Calculated properties

AM05 predicts that the barium sulfide BaS2 (space group Immm, #71) (under biaxial strain of +3.6% in the (010) plane) (remark: without LO-TO splitting) has a highest optical phonon frequency at Γ of 487 1/cm. In experiments on BaS2 (C2/c), the highest zone-centre phonon is 474 cm⁻¹ (nanostructure, Raman). DFT (PBEsol) gives CaLa2Al2 intermetallic (space group Cmmm, #65) (remark: without LO-TO splitting) a highest optical phonon frequency at Γ of 338 1/cm. N12 gives the hafnium zirconium silicide HfZrSi (space group P4/nmm, #129) (using the HfTiSi cell parameters) (remark: without LO-TO splitting) a highest optical phonon frequency at Γ of 412 1/cm. MACE-MPA-0 (machine-learned potential) gives ScPdAuZn intermetallic (space group F-43m, #216) (remark: without LO-TO splitting) a highest optical phonon frequency at Γ of 186 1/cm.